Simulation summary

Calculations on triclinic Pd3Au3Cu3In2Sn (P-1, triclinic) with PBEsol yield an incompressibility of 153 GPa.
Calculations on hcp Ba (P63/mmc) (started as hcp) with PET-OMAD-S (machine-learned potential) yield an incompressibility of 7 GPa. In experiments on Ba (Im-3m), the bulk modulus is 10.3 GPa (300 K).
Calculations on monoclinic GaAlB2As4 (Pm, monoclinic) with PBEsol yield an incompressibility of 91 GPa.
With PET-OMAD-S (machine-learned potential), we obtain for orthorhombic TaV3Nb2Ru2 (Fmmm, orthorhombic) an incompressibility of 207 GPa.
With r²SCAN, we obtain for Sc2InN3 (P21/m) an incompressibility of 203 GPa.
Calculations on Mg3CdSTe3 (R3m) with PBEsol+D3(BJ) yield an incompressibility of 43 GPa.
Calculations on tetragonal Y3FeNi2 (P4/mmm, tetragonal) with PBEsol yield an incompressibility of 96 GPa.
Calculations on wurtz-stannite AgCd2GaSe4 with MACE-MPA-0 (machine-learned potential) yield an incompressibility of 42 GPa.
Calculations on orthorhombic Cs2SiAsP (Ima2, orthorhombic) with PBEsol yield an incompressibility of 18 GPa.
Calculations on monoclinic Ge7C (Cm, monoclinic) with PBEsol yield an incompressibility of 79 GPa.
Calculations on Y3PdAl3Si2 (P-62m) with HSE06 yield an incompressibility of 100 GPa.
Calculations on tetragonal CuIn3N2S2 (P-4m2, tetragonal) with HSE12s yield an incompressibility of 101 GPa.
With PBEsol, we obtain for AlGaSTe2 (Cc) an incompressibility of 26 GPa.
With PBEsol, we obtain for tetragonal NiCuAs (P4/nmm, tetragonal) an incompressibility of 145 GPa.
Calculations on Mg4Cu4As3P (I4mm) with PBEsol yield an incompressibility of 88 GPa.
With PBEsol, we obtain for tetragonal ordered Sn0.5Ge0.5S2 (P-42c, tetragonal) an incompressibility of 25 GPa.
With PBEsol, we obtain for triclinic CsRb3TlBr5 (P1, triclinic) an incompressibility of 14 GPa.
Calculations on trigonal Hf3Zr2S6Se4 (P3m1, trigonal) with HSE06+D3(BJ) yield an incompressibility of 45 GPa.
Calculations on trigonal CaYCo2Ge2 (P-3m1, trigonal) with PBEsol yield an incompressibility of 86 GPa.
With PBEsol, we obtain for tetragonal TiCrN (P4/nmm, tetragonal) an incompressibility of 278 GPa.
With SevenNet-0 (machine-learned potential), we obtain for monoclinic magnesium tantalate (C2/m, monoclinic) an incompressibility of 108 GPa. As measured, MgTa2O6 (P42/mnm) has a bulk modulus of 205.8 GPa (powder, high-pressure synchrotron X-ray diffraction).
Calculations on Sc2InAl3N6 (Pm) with PBEsol yield an incompressibility of 223 GPa.
Calculations on orthorhombic MgCd2ZnSTe3 (Amm2, orthorhombic) with PET-OMat-S (machine-learned potential) yield an incompressibility of 38 GPa.
Calculations on RaSrF2 (R-3m) with HSE06 yield an incompressibility of 32 GPa.